First-principles data

When K7NaSr8PbSn7HCl38F (space group P1, No. 1) is calculated with r2SCAN+rVV10, the E_form is -2.12 eV atom⁻¹.
We ran r2SCAN+rVV10 on Na2LiTlP2O7 (space group C222_1, No. 20) and found that its E_form is -2.32 eV atom⁻¹.
We ran r2SCAN+U on Li3MgMnAl3O8 (space group R-3m, No. 166) and found that its E_form is -2.86 eV atom⁻¹.
We ran r2SCAN+rVV10 on Cr23OsO72 (space group Pm, No. 6) and found that its E_form is -1.62 eV atom⁻¹.
We ran optB86b-vdW on Sr3As2S6 (space group P2_1/c, No. 14) and found that its E_form is -1.33 eV atom⁻¹.
When ScInZr2N2 (space group P6_3/mmc, No. 194) is calculated with DFT-r2SCAN, the E_form is -1.51 eV atom⁻¹.
When Bi4(TeO3)4ICl3 (space group P1) is calculated with DFT-HSE06, the E_form is -1.04 eV atom⁻¹.
When Cs2Ba2Te3 (space group I213) is calculated with r2SCAN+rVV10, the E_form is -1.69 eV atom⁻¹.
We ran DFT-r2SCAN on Zn4Fe2Al3Ta3N12 (space group Pc) and found that its E_form is -0.86 eV atom⁻¹.
We ran DFT-r2SCAN on Co2Ir3 (space group R-3m, No. 166) and found that its E_form is 0.01 eV atom⁻¹.
When BiAlTeO6 (space group P312, No. 149) is calculated with DFT-r2SCAN, the E_form is -1.83 eV atom⁻¹.
When ZnIn6Al2SnN10 (space group P1, No. 1) is calculated with DFT-r2SCAN, the E_form is -0.38 eV atom⁻¹.
We ran DFT-r2SCAN on Ta2NbW4Re2 (space group I4/mmm, No. 139) and found that its E_form is -0.25 eV atom⁻¹.
We ran DFT-r2SCAN on K6Pt2(HSO3)(HSeO3)(SO3)2Cl4 (space group P1) and found that its E_form is -1.54 eV atom⁻¹.
We ran r2SCAN+rVV10 on HgZn7Te8 (space group F-43m) and found that its E_form is -0.48 eV atom⁻¹.
When TaN (space group Amm2, No. 38) is calculated with DFT-r2SCAN, the E_form is -1.33 eV atom⁻¹. In experiments on TaN (phase not stated), the formation enthalpy is -252.3 kJ/mol (298 K).
When SrScS2 (space group R-3m, No. 166) is calculated with DFT-r2SCAN, the E_form is -2.21 eV atom⁻¹.
When PtGaSi (space group P4/nmm, No. 129) is calculated with DFT-r2SCAN, the E_form is -0.57 eV atom⁻¹.
When Zr17N18 (space group R-3m) is calculated with DFT-r2SCAN, the E_form is -1.86 eV atom⁻¹.
When Lu7ScHf6N14 (space group R-3, No. 148) is calculated with DFT-r2SCAN, the E_form is -2.05 eV atom⁻¹.
When Hf2Te7 (space group P2_1/m, No. 11) is calculated with r2SCAN+D4, the E_form is -0.64 eV atom⁻¹.
We ran DFT-r2SCAN on SrCe2O4 (space group Cmcm, No. 63) and found that its E_form is -3.42 eV atom⁻¹.
We ran DFT-r2SCAN on LuRhO3 (space group Pnma, No. 62) and found that its E_form is -2.40 eV atom⁻¹. As measured, it has a formation enthalpy of -1180 kJ/mol (at 298 K, by a solid-electrolyte electrochemical cell).
When Ni5Zn3GaAs (space group Amm2, No. 38) (treated as non-magnetic) is calculated with r2SCAN+rVV10, the E_form is -0.21 eV atom⁻¹.
When ordered MoGe1.5Si0.5 (space group P4mm, No. 99) is calculated with DFT-r2SCAN, the E_form is -0.17 eV atom⁻¹.
When KXe34Cl (space group P-6m2, No. 187) is calculated with rev-vdW-DF2, the E_form is -0.18 eV atom⁻¹.
When LiCuSi2B12 (space group Cc, No. 9) is calculated with DFT-r2SCAN, the E_form is -0.10 eV atom⁻¹.
When VSeS (space group Imma, No. 74) is calculated with DFT-PBEsol, the E_form is -0.77 eV atom⁻¹.
We ran DFT-r2SCAN on Er6Cu2Al (space group Immm) and found that its E_form is -0.25 eV atom⁻¹.
We ran DFT-r2SCAN on Ca2ZrO4 (space group Pbca) and found that its E_form is -3.45 eV atom⁻¹.
When NaDyO2 (space group R-3m) is calculated with DFT-r2SCAN, the E_form is -3.07 eV atom⁻¹.
We ran DFT-r2SCAN on Fe3Ir13 (space group Amm2, No. 38) and found that its E_form is -0.06 eV atom⁻¹.